Computed values

r²SCAN+rVV10+SOC run on ordered Sn0.0625Ge0.0625Si0.875 (space group P-42m) finished: harmonic average of the effective mass of holes over crystal directions = 0.204 m_e
PET-MAD-S 1.6+D3(BJ) (machine-learned potential) run on InAlPAs (space group Pmm2), +2.4% biaxial strain in the (001) plane finished: elastic strain energy = 7.807 meV per atom, avg. in-plane stress (+ = tension) = 2.159 GPa
MACE-MPA-0 (machine-learned potential) run on RuCoSi4 (space group R-3m) finished: wavenumber of the lowest-lying optical phonon at the Brillouin zone centre (negative if imaginary) = 85.91 1/cm
PET-OMat-S (machine-learned potential) run on ordered AlSb0.6As0.4 (space group I-4m2) finished: wavenumber of the lowest-lying optical phonon at the Brillouin zone centre (negative if imaginary) = 55.18 1/cm
GGA-PBEsol run on anatase titanium dioxide (space group I41/amd) finished: cell volume per atom = 11.3 A^3/atom; vs measured: volume = 11.37 Å³/atom (298 K, diffraction)
rev-vdW-DF2 run on GeBiSbS4 (space group R3m), +2% biaxial strain in the (0001) plane (remark: doubtful: the gap is so narrow that the bands may be inverted) finished: harmonic average of the effective mass of holes over crystal directions = 0.798 m_e
GGA-PBE run on Al2InGaO6 (space group P-3m1), (0001) biaxial strain, ε = +0.8% finished: elastic strain energy = 1.406 meV per atom, avg. in-plane stress (+ = tension) = 2.891 GPa
HSE06@PBE run on GaAlAsSb (space group R3m), uniaxial [0001] strain of +0.5% finished: calculated bandgap energy = 1.02 eV
PBE+D3(BJ) run on TiNbW2S4Se4 (space group P-6m2) finished: D(E) averaged from about 0.4 eV below to about 0.4 eV above E_F = 0.447 states/eV per atom
rSCAN run on Ta2NbC3 (space group P-62m) finished: D(E) averaged from about 0.2 eV below to about 0.2 eV above E_F = 0.562 states/eV per atom
GGA-PBE run on β-tin-type InSb (space group I-4m2) finished: electronic density of states at the Fermi level N(E_F) = 0.421 states/eV per atom, average Fermi velocity = 11.93 10⁵ m/s
optB88-vdW run on Pb3Si3N8 (space group Pm) finished: calculated bandgap energy = 0.00 eV